Simulation summary

## intermetallic Y₂ScZn₃ in P4/mmm
r2SCAN results
e-ph resistivity at 300 K (I ∥ ab): 39.23 micro-ohm cm
c-axis resistivity due to electron-phonon scattering at 300 K: 52.52 micro-ohm cm
λep: 0.477
300 K electron mean free path: 3.099 nm

## HfPdNi₂Ge₂ (hafnium palladium nickel germanide) in P4mm, biaxially strained by +3% in the (001) plane, cell otherwise fixed
r2SCAN results
remark: doubtful
e-ph resistivity at 300 K (I ∥ ab): 87.69 micro-ohm cm
c-axis resistivity due to electron-phonon scattering at 300 K: 163.5 micro-ohm cm
λep: 1.216
300 K electron mean free path: 1.330 nm

## TiV₃In₂C₂ (titanium vanadium indium carbide) in P3m1
r2SCAN results
e-ph resistivity at 300 K (I ∥ ab): 41.01 micro-ohm cm
c-axis resistivity due to electron-phonon scattering at 300 K: 67.33 micro-ohm cm
λep: 0.266
300 K electron mean free path: 5.979 nm

## Y₃AsS₂ in P3̄m1, lattice parameters set to Sc₃AsS₂ values
r2SCAN results
e-ph resistivity at 300 K (I ∥ ab): 13.76 micro-ohm cm
c-axis resistivity due to electron-phonon scattering at 300 K: 15.39 micro-ohm cm
λep: 0.340
300 K electron mean free path: 10.47 nm

## TaAgZn2 in P4mm, on the lattice of TaCuZn2
PBEsol results
e-ph resistivity at 300 K (I ∥ ab): 7.243 micro-ohm cm
c-axis resistivity due to electron-phonon scattering at 300 K: 11.14 micro-ohm cm
λep: 0.208
300 K electron mean free path: 16.39 nm

## intermetallic TiTaAl in P6₃/mmc
r2SCAN results
e-ph resistivity at 300 K (I ∥ ab): 37.61 micro-ohm cm
c-axis resistivity due to electron-phonon scattering at 300 K: 24.79 micro-ohm cm
λep: 0.194
300 K electron mean free path: 8.837 nm

## intermetallic ScPdAg in I4mm, lattice parameters set to ScAuAg values
r2SCAN results
e-ph resistivity at 300 K (I ∥ ab): 17.89 micro-ohm cm
c-axis resistivity due to electron-phonon scattering at 300 K: 13.92 micro-ohm cm
λep: 0.265
300 K electron mean free path: 8.779 nm

## Y2ZnGa in P4/mmm
r2SCAN results
e-ph resistivity at 300 K (I ∥ ab): 29.62 micro-ohm cm
c-axis resistivity due to electron-phonon scattering at 300 K: 35.47 micro-ohm cm
λep: 0.309
300 K electron mean free path: 6.885 nm

## V2CGe in P63/mmc
PBEsol results
e-ph resistivity at 300 K (I ∥ ab): 20.44 micro-ohm cm
c-axis resistivity due to electron-phonon scattering at 300 K: 29.11 micro-ohm cm
λep: 0.442
300 K electron mean free path: 4.922 nm
experiment: resistivity 21 μΩ cm (295 K), resistivity 36 μΩ cm (300 K)

## intermetallic TaZn in P4/mmm
r2SCAN results
e-ph resistivity at 300 K (I ∥ ab): 8.097 micro-ohm cm
c-axis resistivity due to electron-phonon scattering at 300 K: 32.60 micro-ohm cm
λep: 0.406
300 K electron mean free path: 11.53 nm

## Zr₃AlC₂ (zirconium aluminum carbide) in P6₃/mmc, lattice parameters set to Ti₃AlC₂ values
PBEsol results
e-ph resistivity at 300 K (I ∥ ab): 36.86 micro-ohm cm
c-axis resistivity due to electron-phonon scattering at 300 K: 150.5 micro-ohm cm
λep: 0.921
300 K electron mean free path: 4.264 nm

## intermetallic Nb₂Au in P4/nmm
PBEsol results
e-ph resistivity at 300 K (I ∥ ab): 29.61 micro-ohm cm
c-axis resistivity due to electron-phonon scattering at 300 K: 28.35 micro-ohm cm
λep: 0.867
300 K electron mean free path: 4.988 nm

## BaIrRhC₂ (barium iridium rhodium carbide) in I4̄m2
r2SCAN results
e-ph resistivity at 300 K (I ∥ ab): 34.47 micro-ohm cm
c-axis resistivity due to electron-phonon scattering at 300 K: 28.10 micro-ohm cm
λep: 0.264
300 K electron mean free path: 10.66 nm

## ScHfSnN (scandium hafnium tin nitride) in P6̄m2
r2SCAN results
e-ph resistivity at 300 K (I ∥ ab): 16.90 micro-ohm cm
c-axis resistivity due to electron-phonon scattering at 300 K: 80.51 micro-ohm cm
λep: 0.389
300 K electron mean free path: 7.622 nm

## MgSi₄ (magnesium silicide) in I4/m
PBEsol results
e-ph resistivity at 300 K (I ∥ ab): 16.40 micro-ohm cm
c-axis resistivity due to electron-phonon scattering at 300 K: 9.598 micro-ohm cm
λep: 1.058
300 K electron mean free path: 6.061 nm

## Ni2SnSb in P-6m2, +1.2% biaxial strain in the (0001) plane
PBEsol results
e-ph resistivity at 300 K (I ∥ ab): 5.856 micro-ohm cm
c-axis resistivity due to electron-phonon scattering at 300 K: 14.88 micro-ohm cm
λep: 0.248
300 K electron mean free path: 13.90 nm

## Cu₃Si (copper silicide) in P4/mmm
r2SCAN results
e-ph resistivity at 300 K (I ∥ ab): 5.361 micro-ohm cm
c-axis resistivity due to electron-phonon scattering at 300 K: 6.300 micro-ohm cm
λep: 0.265
300 K electron mean free path: 18.00 nm
experiment: Cu3Si (phase not stated): resistivity 53 μΩ cm (film, 293 K)

## LaHfNi₂Ge₂ (lanthanum hafnium nickel germanide) in P3̄m1
r2SCAN results
e-ph resistivity at 300 K (I ∥ ab): 46.27 micro-ohm cm
c-axis resistivity due to electron-phonon scattering at 300 K: 51.67 micro-ohm cm
λep: 0.548
300 K electron mean free path: 4.744 nm

## Y4RuCu3 in P4/mmm
r2SCAN results
e-ph resistivity at 300 K (I ∥ ab): 21.99 micro-ohm cm
c-axis resistivity due to electron-phonon scattering at 300 K: 25.12 micro-ohm cm
λep: 0.384
300 K electron mean free path: 6.115 nm

## HfGe in P63/mmc, started as wurtzite
PBEsol results
remark: doubtful
e-ph resistivity at 300 K (I ∥ ab): 47.92 micro-ohm cm
c-axis resistivity due to electron-phonon scattering at 300 K: 14.49 micro-ohm cm
λep: 0.123
300 K electron mean free path: 24.61 nm
experiment: HfGe (Pnma): resistivity 160 μΩ cm (polycrystal, 293 K, four-probe)

## intermetallic Nb₂Co in I4/mcm
r2SCAN results
e-ph resistivity at 300 K (I ∥ ab): 46.64 micro-ohm cm
c-axis resistivity due to electron-phonon scattering at 300 K: 45.23 micro-ohm cm
λep: 0.525
300 K electron mean free path: 3.078 nm

## Hf6N2O in P-31m
r2SCAN results
e-ph resistivity at 300 K (I ∥ ab): 59.39 micro-ohm cm
c-axis resistivity due to electron-phonon scattering at 300 K: 29.53 micro-ohm cm
λep: 0.393
300 K electron mean free path: 4.652 nm

## intermetallic NbPd₆Ga in P4/mmm, lattice parameters set to NbNi₆Ga values
PBEsol results
e-ph resistivity at 300 K (I ∥ ab): 11.83 micro-ohm cm
c-axis resistivity due to electron-phonon scattering at 300 K: 11.05 micro-ohm cm
λep: 0.078
300 K electron mean free path: 34.12 nm

## BaNi₂Si (barium nickel silicide) in R3̄m
r2SCAN results
e-ph resistivity at 300 K (I ∥ ab): 12.59 micro-ohm cm
c-axis resistivity due to electron-phonon scattering at 300 K: 118.5 micro-ohm cm
λep: 0.397
300 K electron mean free path: 6.091 nm

## intermetallic CuAl₅ in P3̄m1
r2SCAN results
e-ph resistivity at 300 K (I ∥ ab): 5.234 micro-ohm cm
c-axis resistivity due to electron-phonon scattering at 300 K: 8.124 micro-ohm cm
λep: 0.492
300 K electron mean free path: 13.09 nm

## HfZr₂MoN₄ (hafnium zirconium molybdenum nitride) in P6̄m2
r2SCAN results
e-ph resistivity at 300 K (I ∥ ab): 134.1 micro-ohm cm
c-axis resistivity due to electron-phonon scattering at 300 K: 115.4 micro-ohm cm
λep: 1.016
300 K electron mean free path: 2.412 nm

## LaZnPN in R3m
r2SCAN results
e-ph resistivity at 300 K (I ∥ ab): 71.71 micro-ohm cm
c-axis resistivity due to electron-phonon scattering at 300 K: 94.92 micro-ohm cm
λep: 0.713
300 K electron mean free path: 2.384 nm

## MgAlB₄ (magnesium aluminum boride) in P6/mmm, SL with (m, n) = (2, 2)
PBEsol results
e-ph resistivity at 300 K (I ∥ ab): 3.805 micro-ohm cm
λep: 0.368
300 K electron mean free path: 35.83 nm

## intermetallic MgZr in P4/nmm
r2SCAN results
e-ph resistivity at 300 K (I ∥ ab): 16.74 micro-ohm cm
c-axis resistivity due to electron-phonon scattering at 300 K: 29.40 micro-ohm cm
λep: 0.354
300 K electron mean free path: 11.01 nm

## Mo₂SnC (molybdenum tin carbide) in P6̄m2
PBEsol results
remark: doubtful: two programs disagree under PBEsol
e-ph resistivity at 300 K (I ∥ ab): 38.74 micro-ohm cm
c-axis resistivity due to electron-phonon scattering at 300 K: 72.87 micro-ohm cm
λep: 1.253

## TaHfInC (tantalum hafnium indium carbide) in P6̄m2, lattice parameters set to TaNbInC values
PBEsol results
e-ph resistivity at 300 K (I ∥ ab): 19.85 micro-ohm cm
c-axis resistivity due to electron-phonon scattering at 300 K: 35.27 micro-ohm cm
λep: 0.252
300 K electron mean free path: 10.29 nm

## MgZr2Rh3 in P4/mmm, on the lattice of MgTi2Rh3
PBEsol results
e-ph resistivity at 300 K (I ∥ ab): 34.58 micro-ohm cm
c-axis resistivity due to electron-phonon scattering at 300 K: 33.13 micro-ohm cm
λep: 0.627
300 K electron mean free path: 4.893 nm